| Crystal | Symmetry | Case | Theory | Result | lab value |
|---|---|---|---|---|---|
| Ag6InSn | Pmm2, #25 | - | DFT-r2SCAN | a 3.019 angstrom; b lattice parameter 9.503 angstrom; cell length c 5.344 angstrom; mass per unit volume 9.537 g/cm³; average nearest-neighbor distance ⟨dNN⟩ 2.908 angstrom; minimum first-shell coordination distance d_min of Ag 2.861 angstrom | - |
| W2MoReS8 | Cm | -1% biaxial strain in the (100) plane | PBE+D3(BJ) | a 24.84 angstrom; b lattice parameter 3.113 angstrom; cell length c 5.399 angstrom; mass per unit volume 7.384 g/cm³; average nearest-neighbor distance ⟨dNN⟩ 2.393 angstrom; minimum first-shell coordination distance d_min of Mo 2.395 angstrom | - |
| MgCdZn2O4 | P3m1, #156 | P = 4 GPa | DFT (LDA) | a 3.238 angstrom; cell length c 10.66 angstrom; mass per unit volume 5.687 g/cm³; average nearest-neighbor distance ⟨dNN⟩ 1.952 angstrom; minimum first-shell coordination distance d_min of O 1.916 angstrom; longest O–X distance (X = first-shell neighbor) 2.160 angstrom | - |
| Ta3VO10 | Amm2, #38 | -1.6% equibiaxial strain in (001) | DFT-r2SCAN | a 6.886 angstrom; b lattice parameter 6.914 angstrom; cell length c 9.350 angstrom; mass per unit volume 5.624 g/cm³; average nearest-neighbor distance ⟨dNN⟩ 1.811 angstrom; minimum first-shell coordination distance d_min of Ta 1.843 angstrom | - |
| Mn3Fe4Co | C2/m | -1% uniaxial strain along [100] | DFT-PBEsol | a 7.791 angstrom; b lattice parameter 5.571 angstrom; cell length c 5.562 angstrom; mass per unit volume 8.592 g/cm³; average nearest-neighbor distance ⟨dNN⟩ 2.394 angstrom; minimum first-shell coordination distance d_min of Fe 2.394 angstrom | - |
| wolframite-type ZnWO4 | - | +1% equibiaxial strain in (001) | DFT-PBE | a 4.786 angstrom; b lattice parameter 5.877 angstrom; cell length c 4.940 angstrom; mass per unit volume 7.489 g/cm³; average nearest-neighbor distance ⟨dNN⟩ 1.894 angstrom; minimum first-shell coordination distance d_min of W 1.814 angstrom | ZnWO4 (P2/c): a = 4.699, b = 5.729, c = 4.937 Å (single crystal, 293 K, single-crystal X-ray diffraction, on the paper's own axes); unstrained ZnWO4 (sanmartinite (wolframite type), P2/c): density 7.872 g/cm³ (298 K, X-ray density, X-ray diffraction) |
| HfSi2O6 | C2 | +1.6% biaxial strain in the (001) plane | DFT-PBE | a 10.06 angstrom; b lattice parameter 5.092 angstrom; cell length c 5.834 angstrom; mass per unit volume 3.676 g/cm³; average nearest-neighbor distance ⟨dNN⟩ 1.668 angstrom; minimum first-shell coordination distance d_min of Si 1.631 angstrom | - |
| Li3Ba4Co2P6 | Cmcm, #63 | - | DFT-PBE | a 4.318 angstrom; b lattice parameter 18.97 angstrom; cell length c 17.43 angstrom | - |
| Nb4CN3 | P-3m1, #164 | -2.4% equibiaxial strain in (11-20) | DFT-PBEsol | a 2.943 angstrom; cell length c 10.68 angstrom; mass per unit volume 8.653 g/cm³; average nearest-neighbor distance ⟨dNN⟩ 2.142 angstrom; minimum first-shell coordination distance d_min of Nb 2.139 angstrom; longest Nb–X distance (X = first-shell neighbor) 2.215 angstrom | - |
| SiGe | P6_3mc, #186 | -3% equibiaxial strain in (11-20) | DFT-PBEsol | a 3.851 angstrom; cell length c 12.49 angstrom; mass per unit volume 4.070 g/cm³; average nearest-neighbor distance ⟨dNN⟩ 2.351 angstrom; minimum first-shell coordination distance d_min of Si 2.337 angstrom; longest Si–X distance (X = first-shell neighbor) 2.376 angstrom | - |
| Bi2CdS4 | I-42d | - | DFT-PBE | a 9.569 angstrom; cell length c 8.265 angstrom; mass per unit volume 5.780 g/cm³; average nearest-neighbor distance ⟨dNN⟩ 2.633 angstrom; minimum first-shell coordination distance d_min of Cd 2.598 angstrom; longest Cd–X distance (X = first-shell neighbor) 2.598 angstrom | - |
| TaMoCo3Ni3 | Pm, #6 | -0.75% equibiaxial strain in (001) | DFT-PBE | a 5.055 angstrom; b lattice parameter 4.126 angstrom; cell length c 5.152 angstrom; mass per unit volume 11.09 g/cm³; average nearest-neighbor distance ⟨dNN⟩ 2.485 angstrom; minimum first-shell coordination distance d_min of Mo 2.516 angstrom | - |